Computed values

formula & symmetry & case & functional & average volume per atom [Å³/atom] & experiment \\
\hline
MgCdZn3Te5 & R3m & - & PBE & 31.8 & - \\
orthorhombic Hf₂Zr₃Ti₃Si₈ & Pmm2, #25 & at 12 GPa & r2SCAN & 15.2 & - \\
rhombohedral CuGaAl & R3̄m, #166 & - & PET-OMat-S (machine-learned potential) & 16.2 & - \\
hexagonal BP & P6₃/mmc, #194 & - & GFN1-xTB (tight binding) & 15.7 & BP (F-43m): volume = 11.68 Å³/atom (diffraction) \\
wurtzite AlN & - & ε_biax = -0.5% in the (101̄0) plane & revPBE+D3(BJ) & 10.1 & unstrained AlN (P63mc): volume = 10.43 Å³/atom (diffraction) \\
AlB5N6 & Amm2 & at 3 GPa & GFN1-xTB (tight binding) & 9.3 & - \\
hexagonal SbNbAs₂F₂ & P6̄m2, #187 & - & PBE+D3(BJ) & 17.6 & - \\
cubic Ag₂Se & Fm3̄m, #225 & - & PET-OMAD-S (machine-learned potential) & 20.7 & Ag2Se (P212121): volume = 19.80 Å³/atom (diffraction) \\
FeNiB2 & Amm2 & - & PET-OMat-S (machine-learned potential) & 8.0 & - \\
LiNbO3-type ZnSnO3 & R3c & - & PET-MAD-S 1.6 (machine-learned potential) & 11.3 & - \\
trigonal Cd₃Zn₃SSe₅ & P3m1, #156 & - & PBEsol & 24.7 & - \\
orthorhombic TaTi₃Si₄ & Pmmm, #47 & ε_biax = +1.6% in the (001) plane & PET-OMAD-S (machine-learned potential) & 14.8 & - \\
21R-SiC & R3m & -1.6% biaxial strain in the (0001) plane & PET-MAD-S 1.6 (machine-learned potential) & 10.1 & unstrained SiC (P3m1): volume = 10.34 Å³/atom (diffraction) \\
orthorhombic YMnNi₂Pb₂ & Amm2, #38 & - & PBE & 19.5 & - \\
trigonal In₄Ga₂PAs₅ & P3m1, #156 & at 3 GPa & LDA & 24.3 & - \\
orthorhombic KNaNiF₄ & Fmm2, #42 & ε_biax = -0.5% in the (001) plane & r2SCAN & 13.7 & - \\
trigonal SiGe & P3m1, #156 & - & optB88-vdW & 22.2 & - \\
orthorhombic In₂AlP₂Sb & Imm2, #44 & uniaxial strain ε = +1% along [001] & r2SCAN & 26.8 & - \\
hexagonal BaAlGe & P6̄m2, #187 & - & PET-OMAD-S (machine-learned potential) & 27.5 & - \\
tetragonal ErNbO₄ & I4̄m2, #119 & ε_biax = +3% in the (001) plane & PBEsol & 14.7 & - \\
orthorhombic BiInS₂Te & Imm2, #44 & - & PBE & 39.2 & - \\
SnGe2Si5 & P3m1 & - & rev-vdW-DF2 & 22.8 & - \\
monoclinic TiTa₅Ru₆ & P2/m, #10 & ε_biax = -3% in the (010) plane & r2SCAN & 15.1 & - \\
CoCu & Cmmm & - & SevenNet-l3i5 (machine-learned potential) & 11.3 & - \\